Calculated properties

w-Al0.75Sc0.25N:B with B at 8.33% of cation sites ((0001) film, in-plane biaxial strain +2%, a single quasi-random Al32Sc12B4N48 configuration) was studied in r2SCAN+rVV10 (remark: not checked against measurements), where its cell parameter a equals 3.270 Å and its unit-cell edge c equals 4.850 Å.
Within DFT (r2SCAN), Sc4BCl6 (Pbam) (lattice parameters ordered b > a > c) is found to have a unit-cell edge length a of 11.989 Å, a lattice parameter b of 12.192 Å and a unit-cell edge length c of 3.600 Å. When it is measured, a = 11.741, b = 12.187, c = 3.599 Å (diffraction, on the paper's own axes).
Within RPBE, NaCl-type scandium bismuthide (remark: without dispersion, so weakly bound layers or chains may lie too far apart) is found to have a unit-cell edge length a of 6.095 Å. As measured, it has a = 5.95 Å (NaCl type).
vacancy-compensated Ge-doped Al0.75Sc0.25N in the layered hexagonal phase, kept flat, with 12.5% Ge and 4.17% vacancies per cation site (no applied stress, one SQS realization with cell contents Al28Sc12Ge6N48) was studied in DFT-LDA (remark: not checked against measurements), where its cell parameter a equals 3.382 Å and its unit-cell edge c equals 4.245 Å.